DFT results

Ba4Sb2O in I4mm by SCAN → volume 37 Å³/atom [lab value: Ba4Sb2O (I4/mmm): volume = 33.55 Å³/atom (diffraction)]
Si5Ge in P3m1 by GFN1-xTB (tight binding) → volume 22 Å³/atom
RbKAgSb in Ama2 by rev-vdW-DF2 → volume 35 Å³/atom
RbNaZn₂P₂ in P3̄m1, no. 164 by r2SCAN → volume 23 Å³/atom
CdZn₂WAs₄ in I4̄2m, no. 121 by HSE06 → volume 24 Å³/atom
K2CdGeCl6 in R3 by MS-B86bl → volume 29 Å³/atom
Mg₂Zn₄S₃Se₃ in P2/m, no. 10 by PBEsol → volume 18 Å³/atom
Ag₂ZnTiTe₄ in I4̄, no. 82 by PET-OMat-S (machine-learned potential) → volume 32 Å³/atom
ZnSe in R3m, no. 160 by HSE06 → volume 23 Å³/atom [lab value: ZnSe (F-43m): volume = 22.76 Å³/atom (diffraction)]
SnGeSiO₆ in P312, no. 149, -4.5% isotropic strain within the (0001) plane by r2SCAN → volume 9 Å³/atom
Ca₂AuP in Fm3̄m, no. 225 by r2SCAN → volume 23 Å³/atom
Co3Si2 in R-3m by optPBE-vdW → volume 12 Å³/atom
MgCu₂Ga in P4/mmm, no. 123 by PBEsol → volume 14 Å³/atom
α-SnS, -1.2% isotropic strain within the (010) plane by MACE-MPA-0 (machine-learned potential) → volume 26 Å³/atom [lab value: unstrained SnS (Pnma): volume = 24.19 Å³/atom (diffraction)]
SnGe₂Sb₂Te₆ in R3m, no. 160 by rVV10 → volume 33 Å³/atom
Ba4SbTe2Br in I4/mmm by PBEsol → volume 41 Å³/atom
HfZrSi₂O₈ in I4̄, no. 82, +1.2% isotropic strain within the (001) plane by r2SCAN → volume 10 Å³/atom
In₂B₂AsSb₃ in Pmm2, no. 25 by r2SCAN → volume 24 Å³/atom
In₄PAsSb₂ in R3m, no. 160, at 1 GPa by GAM → volume 33 Å³/atom
Mg4ZnS5 in I4/m by HSE06 → volume 17 Å³/atom
CsRb₄AgO₂Te in P4/mmm, no. 123 by r²SCAN+D4 → volume 35 Å³/atom
Mg3Hg2Te5 in R3m by PET-MAD-S 1.6 (machine-learned potential) → volume 34 Å³/atom
YScInN₃ in Imm2, no. 44 by mBEEF → volume 13 Å³/atom
GaAl5PAs5 in P3m1, -1.2% biaxial strain in the (0001) plane by PET-OMAD-S (machine-learned potential) → volume 22 Å³/atom
FeCuN in P4/nmm, no. 129 by PBEsol → volume 10 Å³/atom
TaNb₂W₃ in P4/mmm, no. 123 by PET-OMat-S (machine-learned potential) → volume 17 Å³/atom
Ta₂Si in I4/mcm, no. 140, +1.2% [100] uniaxial strain by r2SCAN → volume 16 Å³/atom
WCuPtNi in I-4m2 by r2SCAN → volume 13 Å³/atom
B₃AlP₃As in Amm2, no. 38, at 1.5 GPa by PBEsol → volume 14 Å³/atom
omega-WB₂ by PBEsol → volume 9 Å³/atom [lab value: volume = 8.91 Å³/atom (diffraction)]
K2SnNbO6 in Fm-3m by PBEsol → volume 13 Å³/atom
Ti₂Rh in I4/mmm, no. 139, -1% [001] uniaxial strain by HSE06 → volume 15 Å³/atom